According to SevenNet-0 (machine-learned potential), Hf3Si3N8 (C2) (remark: without LO-TO splitting) has a highest-frequency Γ mode without LO–TO splitting of 905 cm⁻¹. At the DFT-PBEsol level, InGa2N2Sb (Imm2) (+1% biaxial strain in the (001) plane) (remark: doubtful) shows a strain energy of 1.436 meV/atom. According to DFT (LDA), SiAsI (P3m1) (remark: doubtful: it includes the strain energy of another functional's geometry) has a ΔHf of -0.18 eV/atom. According to PET-OMat-S+D3(BJ) (machine-learned potential), GeSSe (P1) has a B0 of 22 GPa. According to PBE+U, K2Cr2Ga2O7 (P-3m1) has a magnetization M of 0.00 Bohr magnetons per atom. At the DFT-PBEsol level, In6AsSb5 (P3m1) (+3% biaxial strain in the (0001) plane) shows an average volume per atom of 35.0 Å^3/atom. At the DFT-PBEsol level, LiIr (P-6m2) shows an average volume per atom of 13.2 Å^3/atom. Experiment gives it a volume of 13.36 Å³/atom (diffraction). At the MS2 level, WS2 (P63/mmc) (+3.6% biaxial strain in the (0001) plane) shows a mh* (harmonic average over directions) of 0.523 m₀. Measurements on WS2 (single layer, P63/mmc) find a hole mass of 0.39 m_e (monolayer, film, 300 K, parabolic fit of ARPES bands).